{"formula": "AgNbO3", "sg": "Fd-3m", "xc": "PET-MAD-S 1.6+D3(BJ) (machine-learned potential)", "average volume per atom [Å³ per atom]": 14.0, "experiment": "AgNbO3 (Pbcm): volume = 12.15 Å³/atom (292 K, diffraction)"}
{"formula": "wurtzite Si0.5Ge0.5", "xc": "MACE-MPA-0 (machine-learned potential)", "average volume per atom [Å³ per atom]": 21.9}
{"formula": "TiAu2", "sg": "I4/mmm", "xc": "PBEsol", "remark": "without LO-TO splitting", "ω_max(Γ) [cm^-1]": 228}
{"formula": "Ti2NbVO8", "sg": "Immm", "case": "-0.8% biaxial strain in the (010) plane", "xc": "PET-OMat-S (machine-learned potential)", "average volume per atom [Å³ per atom]": 11.0}
{"formula": "MgCd2Te3", "sg": "P3m1", "xc": "PBEsol", "E_f [eV atom⁻¹]": -0.52}
{"formula": "Hf4Mo2BN", "sg": "P-3m1", "xc": "revPBE", "mean density of states in a window of roughly ±0.2 eV centred on E_F [states/eV per atom]": 0.933}
{"formula": "AuPdSnBi", "sg": "P3m1", "xc": "PBEsol", "mass density [g/cm3]": 11.73, "average distance from each atom to its closest neighbor [angstrom]": 2.765, "a-axis length [angstrom]": 4.298, "c-axis length [angstrom]": 5.582, "Pd-site bond length averaged over the 8 nearest neighbours [angstrom]": 2.799}
{"formula": "Ta", "sg": "Fm-3m", "xc": "PBE", "average volume per atom [Å³ per atom]": 18.8, "experiment": "Ta (P-421m): volume = 18.41 Å³/atom (diffraction)"}